DFT (r2SCAN) predicts that Pt₃IrSi₄ (space group Cm) has a crystal density of 12.46 g/cm³, a mean distance to the closest neighbouring atom of 2.409 Å, a cell length a of 11.04 Å, a unit cell dimension b of 7.180 Å, a unit-cell edge length c of 5.989 Å and a conventional-cell β of 90.02 deg.
DFT-PBEsol predicts that LaYAl₆ (space group P6̄m2) has a crystal density of 3.957 g/cm³, a mean distance to the closest neighbouring atom of 2.848 Å, a cell length a of 6.431 Å, a unit-cell edge length c of 4.566 Å, a mean separation ⟨d⟩ between yttrium and its 12 closest neighbors of 3.163 Å and a mean separation ⟨d⟩ between lanthanum and its 12 closest neighbors of 3.175 Å.
DFT-PBE gives AlInGa₂Cu₂O₈ (space group Pm) a crystal density of 5.655 g/cm³, a mean distance to the closest neighbouring atom of 1.950 Å, a cell length a of 5.677 Å, a unit cell dimension b of 3.243 Å, a unit-cell edge length c of 8.710 Å and a conventional-cell β of 100.9 deg.
DFT (r2SCAN) gives RbAgF₃ (space group I4/mcm) a crystal density of 5.036 g/cm³, a mean distance to the closest neighbouring atom of 2.320 Å, a cell length a of 6.171 Å, a unit-cell edge length c of 8.670 Å and a mean separation ⟨d⟩ between rubidium and its 12 closest neighbors of 3.079 Å. Experimentally, it has a = 6.339, c = 8.437 Å (tetragonal distorted perovskite, 300 K, powder XRD).
DFT-PBE gives K2BiSbO6 (space group R3) a crystal density of 4.924 g/cm³, a mean distance to the closest neighbouring atom of 2.171 Å, a cell length a of 5.638 Å, a unit-cell edge length c of 18.56 Å, a mean separation ⟨d⟩ between antimony and its 6 closest neighbors of 2.041 Å and a mean separation ⟨d⟩ between bismuth and its 6 closest neighbors of 2.158 Å.
rev-vdW-DF2 predicts that PbNCSCl (space group P2₁/m) has a crystal density of 4.829 g/cm³, a mean distance to the closest neighbouring atom of 1.934 Å, a cell length a of 5.726 Å, a unit cell dimension b of 4.200 Å, a unit-cell edge length c of 8.741 Å and a conventional-cell β of 100.3 deg.
DFT-PBEsol gives TlGaTeSe (space group Ima2) a crystal density of 7.252 g/cm³, a mean distance to the closest neighbouring atom of 2.704 Å, a cell length a of 6.553 Å, a unit cell dimension b of 8.214 Å, a unit-cell edge length c of 8.179 Å and a mean separation ⟨d⟩ between tellurium and its 2 closest neighbors of 2.646 Å.
DFT-PBEsol gives RhSb₂Se₈ (space group P1̄) a crystal density of 6.335 g/cm³, a mean distance to the closest neighbouring atom of 2.532 Å, a cell length a of 6.233 Å, a unit cell dimension b of 6.267 Å, a unit-cell edge length c of 6.595 Å and a mean separation ⟨d⟩ between rhodium and its 6 closest neighbors of 2.494 Å.